First-principles data

Task: estimate the r2SCAN result for In$_2$GeSiO$_7$ (Cm) (remark: doubtful).
Answer: hole mass (harmonic mean over directions) 2.215 m_e

Q: What does PBEsol give for the yttrium scandium aluminum nitride YScAl$_2$N$_4$ (R-3m) (remark: doubtful: the gap is so narrow that the bands may be inverted)?
A: The hole mass (harmonic mean over directions) is 0.408 m_e.

Q: What does LDA give for GeScSb$_3$Te$_7$ (P3m1)?
A: The hole mass (harmonic mean over directions) is 0.139 m_e.

Task: estimate the r2SCAN+D3(BJ) result for CuBiSeCl$_2$ (Cmcm) (with the lattice vectors of CuBiSCl$_2$) (remark: doubtful).
Answer: hole mass (harmonic mean over directions) 1.128 m_e

Q: What does SCAN give for Au$_2$AsPO$_8$ (C2)?
A: The hole mass (harmonic mean over directions) is 2.644 m_e.

Q: What does PBE+U give for Ti$_2$N$_2$O (Cmc2$_1$) (remark: doubtful)?
A: The hole mass (harmonic mean over directions) is 2.164 m_e.

Q: What does r2SCAN+D4 give for the indium aluminum nitride In$_3$AlN$_4$ (Pm) (+1.5% biaxial strain in (100), no Poisson relaxation)?
A: The hole mass (harmonic mean over directions) is 0.255 m_e.

Task: estimate the PBE+D3(BJ) result for Hf$_3$ZrS$_5$Se$_3$ (Pm) (ε_[100] = +4.5%, uniaxial).
Answer: hole mass (harmonic mean over directions) 0.290 m_e, energy relative to the unstrained cell 16.80 meV/atom and uniaxial stress, positive in tension 5.267 GPa

Task: estimate the r2SCAN result for HfWO5 (Pmm2) (remark: doubtful).
Answer: hole mass (harmonic mean over directions) 1.169 m_e

Task: estimate the PBE result for Ga3LuO6 (R3) (remark: doubtful).
Answer: hole mass (harmonic mean over directions) 2.529 m_e

Task: estimate the GLLB-SC result for BaCaOSe (P4/mmm) (pressure: 3 GPa) (remark: doubtful).
Answer: hole mass (harmonic mean over directions) 1.011 m_e

Q: What does PBEsol give for Hf3GeSi2N8 (Pm)?
A: The hole mass (harmonic mean over directions) is 1.669 m_e.

Q: What does PBE+D3(BJ) give for Sb4S3Se3 (Pm) (+0.5% uniaxial strain along [010])?
A: The hole mass (harmonic mean over directions) is 0.506 m_e, the energy relative to the unstrained cell is 0.126 meV/atom and the uniaxial stress, positive in tension is 0.348 GPa.

Q: What does r2SCAN give for CdTe (cadmium telluride) (ε_[110] = +2.4%, uniaxial)?
A: The hole mass (harmonic mean over directions) is 0.233 m_e, the energy relative to the unstrained cell is 2.285 meV/atom and the uniaxial stress, positive in tension is 0.922 GPa.
In experiments on unstrained CdTe (F-43m), the hole mass is 0.72 mₑ (of the heavy hole).

Task: estimate the r2SCAN result for InGa3Se4 (P3m1) (-1.5% biaxial strain in the (0001) plane, other dimensions held).
Answer: hole mass (harmonic mean over directions) 0.272 m_e

Q: What does r2SCAN+rVV10 give for SnZnTe2 (P-6m2)?
A: The hole mass (harmonic mean over directions) is 0.628 m_e.

Task: estimate the r2SCAN result for Al$_5$P$_2$As$_3$ (R3m) (+1% biaxial strain in (0001), no Poisson relaxation).
Answer: hole mass (harmonic mean over directions) 0.307 m_e

Task: estimate the optB88-vdW result for the tungsten molybdenum sulfide WMo$_3$S$_8$ (Imm2).
Answer: hole mass (harmonic mean over directions) 0.770 m_e

Task: estimate the PBEsol result for Ga$_2$PAs (Cm).
Answer: hole mass (harmonic mean over directions) 0.144 m_e

Task: estimate the PBE result for Al$_2$BN$_3$ (P3m1) (pressure: 2 GPa).
Answer: hole mass (harmonic mean over directions) 0.836 m_e

Q: What does r2SCAN give for the rubidium potassium niobium oxide RbKNb$_2$O$_6$ (P4/mmm) (uniaxial ε_[001] = +1.6%, ε$_⊥$ = 0) (remark: doubtful)?
A: The hole mass (harmonic mean over directions) is 1.485 m_e.

Q: What does LDA give for InAlGa2O6 (Cm) (remark: doubtful)?
A: The hole mass (harmonic mean over directions) is 2.296 m_e.

Q: What does PBE give for the lanthanum yttrium scandium oxide LaYSc$_2$O$_6$ (R32) (pressure: 8 GPa)?
A: The hole mass (harmonic mean over directions) is 0.810 m_e.

Q: What does LDA give for AlB$_5$As$_6$ (P-62m)?
A: The hole mass (harmonic mean over directions) is 0.559 m_e.